Computed values

Q: What does rev-vdW-DF2 give for CuSn2O3 [P4mm] (-0.75% uniaxial strain parallel to [110])?
A: The density of states within about 0.4 eV of the Fermi level is 0.285 states/eV per atom, the energy relative to the unstrained cell is 0.542 meV/atom and the uniaxial stress, positive in tension is -1.250 GPa.

Q: What does optB88-vdW give for Sn8Bi2AsP3 [Pm]?
A: The density of states within about 0.4 eV of the Fermi level is 0.386 states/eV per atom.

Task: estimate the PBEsol+SOC result for Pt2Ni3CoAl6 [Amm2].
Answer: density of states within about 0.4 eV of the Fermi level 0.478 states/eV per atom, largest spin moment on one atom 0.414 μB and largest orbital moment on one atom, in size 0.016 μB

Task: estimate the r2SCAN meta-GGA result for Pd2CoNiSb8 [P-1] ((001) in-plane biaxial strain of +0.75%).
Answer: density of states within about 0.4 eV of the Fermi level 0.430 states/eV per atom, energy relative to the unstrained cell 1.529 meV/atom and mean in-plane stress, positive in tension 1.386 GPa

Q: What does OFR2 give for TiNi3 [R-3m]?
A: The density of states within about 0.4 eV of the Fermi level is 0.363 states/eV per atom.

Task: estimate the HISS result for CuGa2Te4 [Ama2].
Answer: density of states within about 0.4 eV of the Fermi level 0.320 states/eV per atom

Q: What does DFT-LDA give for Sc9Al3N2 [P-3m1] (under 8 GPa pressure) (remark: doubtful: the average over energy may be far from the value at the Fermi level itself, and can even change the other way)?
A: The density of states within about 0.4 eV of the Fermi level is 0.725 states/eV per atom.

Q: What does MS-PBEl give for Hf2NbSnS8 [P2/m]?
A: The density of states within about 0.4 eV of the Fermi level is 0.263 states/eV per atom.

Task: estimate the BEEF-vdW result for AgAu5In4Sb4 [P-1] (under 3 GPa pressure).
Answer: density of states within about 0.4 eV of the Fermi level 0.382 states/eV per atom

Task: estimate the BEEF-vdW result for Sn4Zn4Te3Se5 [Cmm2] (Cmm2 chemical order, 58% hetero-pairs).
Answer: density of states within about 0.4 eV of the Fermi level 0.132 states/eV per atom

Task: estimate the DFT (PBEsol) result for Pd6CuAuIn2 [P-1] ((001) in-plane biaxial strain of +1.6%).
Answer: density of states within about 0.4 eV of the Fermi level 0.447 states/eV per atom, energy relative to the unstrained cell 6.753 meV/atom and mean in-plane stress, positive in tension 4.142 GPa

Task: estimate the OFR2 result for Cr5NiS8 [P2/m].
Answer: density of states within about 0.4 eV of the Fermi level 0.381 states/eV per atom, spin polarisation near the Fermi level 22.00 % and largest spin moment on one atom 3.170 μB

Task: estimate the r2SCAN meta-GGA result for Nb4Se3S5 [Cm] (Cm chemical order, 58% hetero-pairs).
Answer: density of states within about 0.4 eV of the Fermi level 0.518 states/eV per atom

Q: What does optPBE-vdW give for ScAu4As2 [P42/mnm]?
A: The density of states within about 0.4 eV of the Fermi level is 0.428 states/eV per atom.

Q: What does DFT (PBEsol) give for Hf2MnNi3 [R-3m] (spins up-up-down-down)?
A: The density of states within about 0.4 eV of the Fermi level is 0.991 states/eV per atom, the largest spin moment on one atom is 2.179 μB and the energy relative to the parallel start is 89.66 meV per Mn atom.

Task: estimate the TASK result for V3ZnN2 [P63/mmc].
Answer: density of states within about 0.4 eV of the Fermi level 0.560 states/eV per atom

Task: estimate the DFT-LDA result for orthorhombic PVO4 [Cmcm] (90° magnetic spiral).
Answer: density of states within about 0.4 eV of the Fermi level 0.498 states/eV per atom, largest spin moment on one atom 1.780 μB and energy relative to the parallel start -10.09 meV per V atom
Experimentally, PVO4 (Cmcm) has an ordered moment of 0.8 μB (for V, 2 K, neutron powder diffraction).

Task: estimate the TM result for PdSiTe [Pca21] ((100) in-plane biaxial strain of +1%) (remark: doubtful: the average over energy may be far from the value at the Fermi level itself, and can even change the other way).
Answer: density of states within about 0.4 eV of the Fermi level 0.221 states/eV per atom

Q: What does r2SCAN meta-GGA give for PtCu15 [P-6m2]?
A: The density of states within about 0.4 eV of the Fermi level is 0.340 states/eV per atom.

Task: estimate the DFT (PBEsol) result for BaLaP2O8 [P-3m1].
Answer: density of states within about 0.4 eV of the Fermi level 0.783 states/eV per atom

Q: What does GFN1-xTB (tight binding) give for W3ReS8 [P-6m2] (remark: doubtful: it relaxed to a cell whose proportions differ from the given one's by over 8%)?
A: The density of states within about 0.4 eV of the Fermi level is 0.204 states/eV per atom.

Q: What does DFT (PBEsol) give for MgVO3 [R-3] (ISPIN = 1)?
A: The density of states within about 0.4 eV of the Fermi level is 0.771 states/eV per atom and the energy relative to the ferromagnetic start is 136.4 meV per V atom.

Task: estimate the TM result for TaNiPt [C2/m] (remark: doubtful: the average over energy may be far from the value at the Fermi level itself, and can even change the other way).
Answer: density of states within about 0.4 eV of the Fermi level 0.463 states/eV per atom

Task: estimate the r2SCAN meta-GGA result for Mo4Ru2NiAl9 [P4mm].
Answer: density of states within about 0.4 eV of the Fermi level 0.447 states/eV per atom

Q: What does optB86b-vdW give for Au8Cd3 [C2/m]?
A: The density of states within about 0.4 eV of the Fermi level is 0.287 states/eV per atom.

Q: What does BEEF-vdW give for Ir7GeSi6 [P4/mmm]?
A: The density of states within about 0.4 eV of the Fermi level is 0.479 states/eV per atom.

Q: What does OFR2 give for Ag4Sn3Se8 [R-3m] ((11-20) in-plane biaxial strain of -2.4%)?
A: The density of states within about 0.4 eV of the Fermi level is 0.297 states/eV per atom.

Q: What does SCAN+rVV10 give for Sn5Se6 [R-3m]?
A: The density of states within about 0.4 eV of the Fermi level is 0.395 states/eV per atom.

Q: What does rev-vdW-DF2 give for ScICl [P1] ((001) in-plane biaxial strain of +1.5%) (remark: doubtful: the average over energy may be far from the value at the Fermi level itself, and can even change the other way)?
A: The density of states within about 0.4 eV of the Fermi level is 0.711 states/eV per atom.

Q: What does MS-PBEl give for MgPd4O8 [R-3m] (+3.6% shear strain between [11-20] and [1-100]) (remark: doubtful: the cells may differ in a second way, such as a distortion that only some of them made, so their differences needn't come from the stated change)?
A: The density of states within about 0.4 eV of the Fermi level is 0.431 states/eV per atom.

Task: estimate the DFT (PBEsol) result for Ti5Pb3 [P63/mcm] (on the lattice of Ti5Sn3).
Answer: density of states within about 0.4 eV of the Fermi level 0.988 states/eV per atom

Task: estimate the DFT (PBEsol) result for Mg3PdAu5Zn3 [Imm2].
Answer: density of states within about 0.4 eV of the Fermi level 0.259 states/eV per atom